Computed values

Within DFT (LDA), Ga2AlPAs2 (Imm2) (+2.4% uniaxial strain along [001]) is found to have a V/N of 22 Å3/atom. Within RPBE+D3, Ag3Bi2SbS6 (P-3m1) (at 6 GPa) is found to have a V/N of 20 Å3/atom. Re3O4 (R-3m) was studied in MACE-MPA-0 (machine-learned potential), where its V/N equals 10 Å3/atom. tetragonal HgBi2TiO6 (P4mm, #99) was studied in PET-OMat-S+D3(BJ) (machine-learned potential), where its V/N equals 15 Å3/atom. Within PBE+D3(BJ), tellurium-I ([11-20] axis strained uniaxially by +0.75%) is found to have a V/N of 32 Å3/atom. In experiments on unstrained Te (P3121), the volume is 33.99 Å³/atom (diffraction). Within PBE+D3(BJ), trigonal VPtS2Se2 (P-3m1, #164) ((0001) biaxial strain, ε = +1.6%) is found to have a V/N of 19 Å3/atom. orthorhombic Ti3MoN2 (C2221, #20) was studied in PET-OMat-S (machine-learned potential), where its V/N equals 13 Å3/atom. Within DFT-PBEsol, monoclinic CaSc2ZrO6 (P21/c, #14) is found to have a V/N of 13 Å3/atom. Within CHGNet 0.3.0 (machine-learned potential), cubic CoMo (Pm-3m, #221) is found to have a V/N of 13 Å3/atom. Within DFT-PBEsol, monoclinic Cu5NiSn2 (Pm, #6) ([001] axis strained uniaxially by +1.6%) is found to have a V/N of 14 Å3/atom. Ni3PdSi4 (Pm) (-2.4% uniaxial strain along [010]) was studied in DFT-PBEsol, where its V/N equals 13 Å3/atom. orthorhombic GaAlN2 (Pmn21, #31) was studied in DFT (LDA), where its V/N equals 11 Å3/atom. hexagonal TiMoS4 (P-6m2, #187) ([1-100] axis strained uniaxially by -1.5%) was studied in rev-vdW-DF2, where its V/N equals 18 Å3/atom. Within PET-OMat-S (machine-learned potential), delta2-molybdenum mononitride ((0001) biaxial strain, ε = +2.25%) is found to have a V/N of 10 Å3/atom. In experiments on unstrained MoN (P63mc), the volume is 10.01 Å³/atom (diffraction). monoclinic SiGeO4 (P21/c, #14) ((001) biaxial strain, ε = +2.25%) was studied in rigid-ion Morse (force field), where its V/N equals 9 Å3/atom. Within PET-OMat-S (machine-learned potential), tetragonal Cu2S (dicopper sulfide) (P43212, #96) ([110] axis strained uniaxially by +1%) is found to have a V/N of 15 Å3/atom. Experimentally, unstrained Cu2S (P43212) has a volume of 15.02 Å³/atom (diffraction).